Computed values

With PBEsol, we obtain for Cl5Na2Tl in #107 an electron band mass of 0.54 m_0.
Calculations on CoInNi4 in #6 with r2SCAN yield a magnetic moment of 0.6 μB/atom.
Calculations on GeNi3Pd3Si5 in #99 (-2.4% uniaxial strain along [110]) with HSE06 yield an electronic DOS in a window of about ±0.4 eV centered on the Fermi energy of 0.229 states/eV per atom, a strain energy E_s of 6.178 meV per atom and a σ_uniaxial (tensile > 0) of -6.296 GPa.
With HSE06, we obtain for BaMg3O6Sr2 in #5 (+4.5% shear strain between [100] and [010]) a ⟨d_NN⟩ of 2.086 Å, a shortest bond length from Sr to its first coordination sphere of 2.483 Å and a maximum first-shell bond length around strontium of 2.542 Å.
Calculations on AgF6KPt in #149 with HSE06 yield a computed bandgap energy of 4.0 eV.
With LDA, we obtain for AuBa2Co in #160 an electronic DOS in a window of about ±0.2 eV centered on the Fermi energy of 1.477 states/eV per atom, a spin polarisation of the electronic states near the Fermi level of -45.17 % and a largest on-site spin moment of 1.177 μB.
Calculations on Ba2HgNRu in #123 with PBEsol (remark: without LO-TO splitting) yield a highest Γ-point phonon frequency of 674 cm⁻¹.
Calculations on Pb2Mg2SSe3 in P4mm (at 6 GPa) with HSE06 yield a V/N of 22 Å^3/atom.
With LDA, we obtain for Fe2MnPt in #119 (remark: not the ground state; doubtful) an orbital magnetic moment of the most magnetic element of 0.065 μB.
Calculations on Co7La3Pd2 in #166 with PBEsol yield a B_0 of 125 GPa.
With PBEsol+D3(BJ), we obtain for ordered Ga0.5Al0.5P0.5As0.5 in #25 a V/N of 21 Å^3/atom.
With rev-vdW-DF2, we obtain for WVS2Te2 in P-6m2 (spins alternating (0001) planes) a unit-cell parameter a of 3.340 Å, a c-axis lattice parameter of 12.83 Å, a ρ_calc of 7.423 g/cm³ and a ⟨d_NN⟩ of 2.562 Å.
Calculations on wolframite-type indium vanadate in #13 (+0.8% biaxial strain in the (001) plane) with r2SCAN yield a maximum first-shell bond length around oxygen of 2.338 Å and an out-of-plane strain normal to (001) of -0.681 %.
With r2SCAN, we obtain for In4Al3P4As3 in R3m (at 1.5 GPa) a computed bandgap energy of 1.4 eV.
With PBEsol, we obtain for O12Rh2Y5 in #12 an electronic DOS in a window of about ±0.4 eV centered on the Fermi energy of 0.401 states/eV per atom and a spin polarisation of the electronic states near the Fermi level of -25.07 %.
With HSE06, we obtain for lanthanum dicarbide in #225 a V/N of 18 Å^3/atom. Measurements on LaC2 (I4/mmm) find a volume of 16.95 Å³/atom (diffraction).
Calculations on Co5Ru in #189 with PBEsol yield an elastic stiffness coefficient c13 of 123.6 GPa, an elastic stiffness coefficient c33 of 441.4 GPa, an elastic stiffness coefficient c44 of 114.0 GPa, a largest on-site spin moment of 1.342 μB, a Poisson's ratio (Voigt–Reuss–Hill average) of 0.269 and a polycrystalline longitudinal elastic wave velocity v_l of 6.340 km/s.
With HLE17, we obtain for ordered Cd0.75Zn0.25Se0.5Te0.5 in #160 a hole conductivity effective mass (directional harmonic mean) of 0.380 m_0.
Calculations on HfRhP in Pnma with PET-OMat-S (machine-learned potential) yield a G_VRH of 99.03 GPa, a modulus of elasticity (Hill average) of 256.1 GPa, a Poisson's ratio (Voigt–Reuss–Hill average) of 0.293, a polycrystalline longitudinal elastic wave velocity v_l of 5.440 km/s, a transverse wave speed c_T in a polycrystalline solid of 2.944 km/s and an elastic Debye temperature θ_D of 395.5 K.
Calculations on CuLa3PbS7 in #173 with HSE06 yield an E_form of -1.6 eV atom⁻¹.
Calculations on Y2Al3Si2 in C2/m (-3.6% biaxial strain in the (100) plane, other dimensions held) with HISS yield an electronic DOS in a window of about ±0.2 eV centered on the Fermi energy of 0.237 states/eV per atom.
With evGW@r2SCAN, we obtain for ordered MgBe2Se1.5Te1.5 in #156 a computed direct gap E_g,dir of 2.956 eV.
With r2SCAN+D3(BJ), we obtain for ordered SbGaSe1.5Te1.5 in #10 (+1.8% shear strain between [010] and [100]) a ⟨d_NN⟩ of 2.692 Å, a shortest bond length from Ga to its first coordination sphere of 2.538 Å and a maximum first-shell bond length around gallium of 3.001 Å.
Calculations on HfZr2Se6 in P-31c (+2% biaxial strain in the (0001) plane, other dimensions held) with r2SCAN+D3(BJ) yield a hole conductivity effective mass (directional harmonic mean) of 0.587 m_0, a strain energy E_s of 8.630 meV per atom and a mean in-plane stress σ_∥ (positive = tensile) of 2.685 GPa.
Calculations on As2BaO8Ti in #147 with MACE-MPA-0 (machine-learned potential) yield a B_0 of 40 GPa.
With MACE-MPA-0 (machine-learned potential), we obtain for TiMoTaC3 in P3m1 an E_form of -0.5 eV atom⁻¹.
With mBJ, we obtain for ZnMgAsO4F in C2/c (remark: doubtful) a hole conductivity effective mass (directional harmonic mean) of 4.103 m_0.
With HSE06+BSE, we obtain for sulfur dioxide in #41 (+1.6% uniaxial strain along [100], other dimensions held) a binding energy of the first direct exciton of 4.185 eV, a first bright exciton energy E_X of 3.654 eV and an absorption edge at α = 10 μm⁻¹ of 3.622 eV.
With HSE06, we obtain for Bi2F8Fe in #12 (+0.5% biaxial strain in the (001) plane) a magnetic moment of 0.4 μB/atom.
Calculations on ordered CsCaAs0.25P0.25Sb0.5 in #39 (at 1.5 GPa) with HSE06 yield a computed direct gap E_g,dir of 2.492 eV.
Calculations on Pb3SSe2 in C2/m (C2/m order) with PET-OMAD-S (machine-learned potential) yield a B_0 of 49 GPa.
With BEEF-vdW, we obtain for Mn2B in I4/mcm (-1.5% uniaxial strain along [100]) an electronic DOS in a window of about ±0.2 eV centered on the Fermi energy of 0.922 states/eV per atom, a strain energy E_s of 2.573 meV per atom and a σ_uniaxial (tensile > 0) of -6.224 GPa.